Computed values

Task: estimate the LDA result for SnGe in P63/mmc.
Answer: heat of formation 0.16 eV atom⁻¹

Task: estimate the PBE result for an atomically thin sheet of MgCdCl4 (on the lattice of MgZnCl4).
Answer: ionization potential (IP) 7.72 eV

Task: estimate the PET-OMat-S (machine-learned potential) result for MnNi2Sb in P4_2/mmc, tetragonal (remark: not the ground state).
Answer: bulk modulus 121 GPa

Task: estimate the PET-OMat-S (machine-learned potential) result for TaW2N3 in P-6m2.
Answer: G_VRH 147.6 GPa, Young's modulus E in the Hill approximation 387.0 GPa, C11 585.4 GPa, C12 189.5 GPa, C13 240.7 GPa and C33 562.1 GPa

Task: estimate the PBE result for Ga in Cmce (at 8 GPa).
Answer: near-Fermi-level density of states (DOS, window half-width ≈ 0.2 eV) 0.182 states/eV per atom and mean carrier speed at the Fermi energy 8.277 10⁵ m/s

Q: What does PET-OMAD-S (machine-learned potential) give for Ge3Si2 in R3m, rhombohedral (-0.8% biaxial strain in the (0001) plane)?
A: The V/N is 21.3 Å3/atom.

Task: estimate the MACE-MPA-0 (machine-learned potential) result for SrPbTi2O6 in Imm2, orthorhombic (+1.5% uniaxial strain along [001]).
Answer: V/N 12.8 Å3/atom

Q: What does PBE+D3(BJ) give for PbAs2Nb2O9 in I4/mmm, tetragonal?
A: The V/N is 12.5 Å3/atom.

Q: What does PBE give for LiBiCr4O8 in Imm2, orthorhombic (remark: doubtful: it includes the strain energy of another functional's geometry)?
A: The heat of formation is -1.82 eV atom⁻¹.

Task: estimate the SevenNet-l3i5 (machine-learned potential) result for CuGaS2 in P3m1.
Answer: lowest Γ-point phonon frequency excluding acoustic modes (imaginary reported as negative) 62.78 cm^-1

Q: What does PBEsol give for LiRhAl2 in Fm-3m, cubic (-1% biaxial strain in the (001) plane)?
A: The V/N is 13.3 Å3/atom.
As measured, unstrained LiRhAl2 (Fm-3m) has a volume of 13.35 Å³/atom (diffraction).

Q: What does MACE-MPA-0 (machine-learned potential) give for HfGeSi2N4O2 in P1?
A: The G_VRH is 45.55 GPa, the Young's modulus E in the Hill approximation is 117.1 GPa, the polycrystalline Poisson's ratio ν (Hill average) is 0.286, the longitudinal wave velocity of the polycrystalline aggregate is 5.718 km/s, the v_t (polycrystal) is 3.132 km/s and the Debye temperature Θ_D from the average sound velocity is 430.0 K.